[r²SCAN] TiSi2O6 in C2: ΔH_f = -3.09 eV atom⁻¹
[PBE] perovskite SrSnO3 in Pnma, +2% uniaxial deformation along [010], cell otherwise fixed: electron effective mass = 0.41 m0
[PBEsol] Au4C3 in R-3m: density = 13.85 g/cm³, avg. NN distance r_NN = 2.097 Å, a-axis lattice constant = 3.210 Å, c-axis length = 33.20 Å, ⟨d_NN⟩ (Au site, 4-fold coordination) = 2.271 Å
[PBE] Mg2Zn3O5 in Cm: atomic volume = 12.3 Å^3/atom
[vdW-DF-cx] CsLiTa2O6 in Fm-3m: theoretical E_g^dir = 2.103 eV
[BLYP] Cu2ScN2I in I-4m2: atomic volume = 15.6 Å^3/atom
[LDA] CdMgSSe in R3m: elastic tensor component C33 = 91.44 GPa, elastic tensor component C44 = 14.75 GPa
[MACE-MPA-0 (machine-learned potential)] NbRu2Co in P4/mmm: Voigt–Reuss–Hill shear modulus = 93.39 GPa, VRH-averaged elastic modulus E = 249.5 GPa, elastic tensor component C11 = 326.1 GPa, elastic tensor component C12 = 198.1 GPa, elastic tensor component C13 = 218.9 GPa, elastic tensor component C33 = 359.4 GPa
[HSE06@PBE] Ge2SSe in P2_1/m (remark: doubtful: the step to a band edge, which was taken from another method's bands, may not hold here): theoretical E_g^dir = 1.602 eV; vs experimental value: Ge2SSe (alloy, Pnma): smallest direct gap 1.38 eV (polarised absorption and photoreflectance)
[PBEsol] Ge3Si in P-6m2, uniaxial strain ε = -1% along [0001]: E(ε) − E(0) = 1.121 meV/atom, uniaxial stress (tension positive) = -1.619 GPa
[r2SCAN+D4] BePr3PSe4 in P-43m, at 1 GPa: magnetic moment per atom = 0.66 μB/atom
[r²SCAN] GeSb2SeTe3 in Imm2: atomic volume = 31.8 Å^3/atom